Q: What does GGA-PBEsol give for a Li-for-Cu substitution (Li_{Cu}) in Ba2CuZnO4 (P4/mmm) (1 of 4 replaced)?
A: The near-Fermi-level density of states (DOS, window half-width ≈ 0.4 eV) is 0.075 states/eV per atom.

Q: What does r²SCAN give for a Ba-for-Sr substitution (Ba_{Sr}) (next to 4 Sn and 12 Zn) in Sr2Zn5Sn3 (Cmm2) (1 of 6 replaced)?
A: The substitution energy is -0.05 eV.

Q: What does r²SCAN give for Ta4CrCo7 (P2/m) (far pair) (remark: doubtful: the cells may be in different spin or electronic states, so their differences needn't come from the stated change)?
A: The near-Fermi-level density of states (DOS, window half-width ≈ 0.4 eV) is 1.224 states/eV per atom.

Task: estimate the r²SCAN result for VCr5Mo (P21/m).
Answer: average volume per atom 12.2 A^3/atom

Task: estimate the MACE-MPA-0 (machine-learned potential) result for Ga2AlAsTeS2 (Cm).
Answer: polycrystalline shear wave velocity 2.361 km s⁻¹ and Debye temperature from elastic constants 268.3 K

Q: What does GGA-PBEsol give for the (100) surface of Ti2TaNi2Al5 (P4/mbm) (8.6 Å film)?
A: The calculated band gap is 0.00 eV.

Task: estimate the HSE result for a Be-for-Zn substitution (Be_{Zn}) (site 2 of 3) in 6H-zinc monosulfide (P63mc) (1 of 18 replaced) (remark: doubtful: it includes the strain energy of another functional's geometry).
Answer: substitution energy -0.26 eV

Q: What does HSE06+D3(BJ) give for a neutral S vacancy defect (Vac_{S}) (site 2 of 3) in Sn5S6Se4 (P-3m1) (45-atom host supercell)?
A: The calculated largest energy gap near the Fermi level is 1.009 eV and the calculated HOMO-LUMO gap is 1.009 eV.
When undoped SnS1.2Se0.8 (alloy, P-3m1) is measured, the band gap is 1.71 eV (300 K, piezoreflectance).

Task: estimate the r²SCAN+rVV10 result for the (010) surface of FeAsSe (P21/c) (5.8 Å film).
Answer: surface energy 1.37 J m-2

Task: estimate the GGA-PBEsol result for a (001) slab of V4Pd5 (I4/mmm) (slab thickness = 5.5 Å).
Answer: surface energy 2.22 J m-2

Task: estimate the r²SCAN result for a Pb-for-In substitution (Pb_{In}) in Y4Zn3In (R-3m) (1 of 4 replaced).
Answer: near-Fermi-level density of states (DOS, window half-width ≈ 0.4 eV) 0.667 states/eV per atom

Q: What does r²SCAN give for Mg2ScCu (I4/mmm)?
A: The formation energy per atom is -0.14 eV per atom.

Q: What does r²SCAN give for a (001) slab of NbNiAs (Pnma) (slab thickness = 3.6 Å)?
A: The near-Fermi-level density of states (DOS, window half-width ≈ 0.2 eV) is 1.013 states/eV per atom.

Q: What does GGA-PBEsol give for Rb2TeBrCl3I2 (Cm)?
A: The average volume per atom is 35.2 A^3/atom.

Task: estimate the r²SCAN+rVV10 result for a (100) slab of Ta6Nb5 (C2/m) (slab thickness = 17.6 Å).
Answer: E_vac − EF 3.62 eV

Task: estimate the r²SCAN result for Nb2WSi3Ge3 (C2).
Answer: density 8.293 g/cm3, mean nearest-neighbour distance 2.595 Å, a 4.820 Å, b-axis length 8.421 Å, cell parameter along the c axis 6.629 Å and lattice parameter β (conventional cell) 90.03 degrees

Q: What does vdW-DF-cx give for the (110) surface of Sr3MgIn2 (P4/mmm) (11.5 Å film) (remark: doubtful)?
A: The near-Fermi-level density of states (DOS, window half-width ≈ 0.2 eV) is 0.721 states/eV per atom.

Q: What does r²SCAN give for neutral interstitial He (He_{i}) in CsPd2F5 (C2/m) (32-atom host supercell) (remark: doubtful: the cells may differ in a second way, such as a distortion that only some of them made, so their differences needn't come from the stated change)?
A: The maximum host-atom displacement Δr_max is 0.680 Å.

Q: What does PET-OMAD-S (machine-learned potential) give for a neutral Bi-on-Rh antisite defect (Bi_{Rh}) in RhPt2Bi4 (C2/m) (vs. pure elements, 28 atoms/cell)?
A: The energy of formation is 2.16 eV.

Task: estimate the HSE result for a (001) slab of ferropseudobrookite (ferrous dititanate) (slab thickness = 15.0 Å).
Answer: mean nearest-neighbour distance 1.851 Å, slab thickness d between the centres of the outermost atoms 14.13 Å and separation of the closest pair of atoms 1.677 Å

Task: estimate the r²SCAN result for MoMn2Al (Fm-3m) (remark: doubtful).
Answer: a 6.141 Å, density 6.678 g/cm3, mean nearest-neighbour distance 2.659 Å and separation of the closest pair of atoms 2.659 Å

Q: What does HSE give for a Mo-for-Ta substitution (Mo_{Ta}) in TaRh (P4/nmm) (1 of 16 replaced) (remark: doubtful: it includes the strain energy of another functional's geometry)?
A: The substitution energy is 0.92 eV.

Task: estimate the GGA-PBEsol result for HfAuIn (I4/mmm).
Answer: c33 159.5 GPa, c44 33.29 GPa, Poisson's ratio (Voigt–Reuss–Hill average) 0.336, longitudinal acoustic velocity (polycrystalline average) 3.452 km s⁻¹, polycrystalline shear wave velocity 1.716 km s⁻¹ and Debye temperature from elastic constants 206.8 K

Q: What does GGA-PBEsol give for a (111) slab of potassium hexabromoiridate (Fm-3m) (slab thickness = 17.6 Å)?
A: The near-Fermi-level density of states (DOS, window half-width ≈ 0.2 eV) is 0.886 states/eV per atom.

Task: estimate the HSE result for a Be-for-Ni substitution (Be_{Ni}) (site 1 of 2) in alpha-nickel(II) molybdate (1 of 4 replaced).
Answer: calculated largest energy gap near the Fermi level 3.881 eV, calculated HOMO-LUMO gap 3.881 eV, net spin magnetisation per cell 6 μ_B and largest on-site spin moment 1.738 μ_B
Experiment gives undoped NiMoO4 (C2/m) a band gap of 2.0 eV.

Task: estimate the GGA-PBEsol result for Cs2MgFeH6 (P-3m1).
Answer: formation energy per atom -0.30 eV per atom

Task: estimate the HSE result for BaSrSnO4 (Cmcm).
Answer: calculated largest energy gap near the Fermi level 4.417 eV and calculated HOMO-LUMO gap 4.417 eV

Task: estimate the MACE-MPA-0 (machine-learned potential) result for Co6Al7Ga (Pm).
Answer: formation energy per atom -0.48 eV per atom

Q: What does r²SCAN give for Pt2Co4NiAl7 (Pm)?
A: The average distance from Ni to its 8 nearest neighbors is 2.522 Å and the average distance from Co to its 8 nearest neighbors is 2.481 Å.

Task: estimate the rVV10 result for a 2D sheet of Hf2Zr3Se7Te3 (Cm) (thickness 1 layer).
Answer: energy of cleavage 0.39 J m-2

Task: estimate the HSE result for the (100) surface of Mg3SSe2 (Immm) (9.5 Å film).
Answer: ionization potential 5.41 eV

Q: What does HISS give for a neutral Mo vacancy in MoPd4 (I4/m) (30-atom cell)?
A: The near-Fermi-level density of states (DOS, window half-width ≈ 0.4 eV) is 0.545 states/eV per atom.